Simulation summary

## AgNiTi<sub>4</sub> [#65]
HISS+SOC results
density of states within about 0.2 eV of the Fermi level: 0.391 states/eV per atom

## MoNbCN [#160], 2.5 GPa
r2SCAN results
change in volume: -0.834 %

## HfSi<sub>2</sub>GeO<sub>8</sub> [#35]
DD-r²SCANH results
calculated smallest direct gap: 5.941 eV

## TlAuYLi [#216]
HSEsol results
remark: doubtful: the gap is so narrow that the bands may be crossed or inverted
calculated smallest direct gap: 1.272 eV

## Au<sub>5</sub>GeSb [#123]
PBEsol results
phonon-limited resistivity at 300 K: 29 μΩ cm

## Ir<sub>2</sub>SrSi<sub>2</sub> [#139]
LDA results
formation energy: -0.9 eV per atom

## ScHf<sub>2</sub>N [#194]
PET-OMat-S (machine-learned potential) results
volume: 18 Å³ per atom

## Ti<sub>3</sub>Cu<sub>3</sub>NbTa [#99]
r2SCAN results
density: 8.280 g/cm³
mean distance to the nearest neighbour: 2.695 Å
lattice constant a: 3.979 Å
lattice constant c: 7.701 Å
mean distance from the Ti site to its 12 nearest neighbours: 2.837 Å

## chalcopyrite magnesium silicon nitride, +2% isotropic strain within the (001) plane
HSE06 results
calculated smallest direct gap: 4.951 eV
expt.: MgSiN2 (Pna21): smallest direct gap 6.35 eV (film, optical transmittance)

## YSi<sub>2</sub>NbO<sub>8</sub> [#119], same cell size and shape as LaSi<sub>2</sub>NbO<sub>8</sub>
sX-LDA results
calculated band gap: 3.7 eV

## ordered GaP<sub>0.6</sub>As<sub>0.4</sub> [#160]
PBEsol results
lowest optical phonon at the zone centre (negative if imaginary): 47.20 cm⁻¹

## Y<sub>2</sub>SbTe [#166]
PBEsol results
elastic Debye temperature: 262.0 K